Y2ScInN4 in Cm (-2.25% axial strain in the [100] direction) was studied in LDA, where its calculated bandgap equals 0.85 eV.
PdF2-type MgF2 (5 GPa) was studied in r2SCAN (remark: doubtful), where its hole effective mass (harmonic mean over directions) equals 2.951 m₀.
2H-Ge (+1.2% (10-10) biaxial strain) was studied in r2SCAN, where its cell volume per atom equals 23.3 Å3/atom. In experiments on unstrained Ge (Fd-3m), the volume is 22.64 Å³/atom (298 K, diffraction).
Cu2InAlO4 in P-3m1 was studied in PBEsol (remark: doubtful), where its average high-frequency dielectric constant equals 5.553.
PtMn3 in Pm-3m was studied in SCAN (remark: not the ground state), where its calculated bandgap equals 0.00 eV. Experiment gives it a band gap of 0 eV (cubic L1_2, metallic, no gap).
Ge7Si5 in C2 was studied in PBEsol, where its cell volume per atom equals 21.5 Å3/atom.
Pd2CuSn in P-6m2 (on the lattice of Au2CuSn) was studied in rev-vdW-DF2, where its density of electronic states g(E) within roughly 0.2 eV on either side of the Fermi level equals 0.546 states/eV per atom and its average Fermi velocity equals 5.489 10⁵ m/s.
Zr2GeO6 in I4/mmm was studied in PBEsol, where its cell volume per atom equals 10.3 Å3/atom.
Within PET-OMat-S (machine-learned potential), PtNi3 in C2/m (-0.5% uniaxial strain along [001]) is found to have a cell volume per atom of 12.1 Å3/atom.
TiSnS3Se in P3m1 was studied in PBE+D3(BJ), where its density equals 4.479 g/cm³, its average nearest-neighbour interatomic distance equals 2.517 Å, its cell length a equals 3.558 Å, its cell parameter along the c axis equals 11.55 Å and its average Ti-site bond length (6 nearest neighbors) equals 2.508 Å.
Within PBE, Au2NiAg in F-43m is found to have a density of 14.30 g/cm³, an average nearest-neighbour interatomic distance of 2.765 Å, a cell length a of 6.385 Å and an average Au-site bond length (8 nearest neighbors) of 2.765 Å.
Within HSE06, 2H-SiC in P63mc (+3% (0001) biaxial strain) is found to have a calculated direct band gap of 4.671 eV. In the lab, unstrained SiC (cubic, F-43m) shows a smallest direct gap of 6.0 eV (300 K).
NiCu2 in C2/m was studied in PBE, where its cell volume per atom equals 11.5 Å3/atom.
Within PBE, 4H-ZnS in P63mc (+0.8% biaxial strain in the (0001) plane) is found to have a (0001) out-of-plane strain of -0.463 %.
wurtzite GaP in P63mc (+1.5% biaxial strain in (0001), no Poisson relaxation) was studied in PBEsol (remark: doubtful), where its static dielectric constant ε0 equals 12.7. When unstrained GaP (zincblende, F-43m) is measured, the static permittivity is 11.1 (298 K).
Mg2CdZnS4 in P3m1 was studied in PBEsol, where its lowest q = 0 optical phonon frequency ν_opt (minus sign if imaginary) equals 44.30 cm^-1.
Cs2CdHgCl6 in Fm-3m was studied in WC, where its formation enthalpy equals -1.38 eV/atom.
Within r²SCAN+D3(BJ), CuBiSCl2 in Cmcm is found to have a formation enthalpy of -0.77 eV/atom.
Hg4STe2Se in Pmm2 was studied in Stillinger-Weber (force field), where its incompressibility equals 49 GPa.
NaLuS2 in R-3m was studied in optB88-vdW, where its cell volume per atom equals 21.6 Å3/atom. In experiments on it, the volume is 21.49 Å³/atom (293 K, diffraction).
Within RPBE, Ga2TeS in R-3m is found to have a DOS at EF of 0.427 states/eV per atom and an average Fermi velocity of 9.429 10⁵ m/s.
Within rev-vdW-DF2, PbGe in R-3m is found to have a density of electronic states g(E) within roughly 0.2 eV on either side of the Fermi level of 0.463 states/eV per atom and an average Fermi velocity of 9.665 10⁵ m/s.
Cu2SeSO8 in Amm2 (-3% (001) biaxial strain) was studied in PBEsol, where its maximum spin magnetic moment on a single atom equals 0.645 μB, its strain energy equals 10.45 meV atom⁻¹ and its ⟨σ∥⟩ (tension positive) equals -4.625 GPa.
CaMgF4 in Cmcm was studied in PBE, where its cell volume per atom equals 13.7 Å3/atom.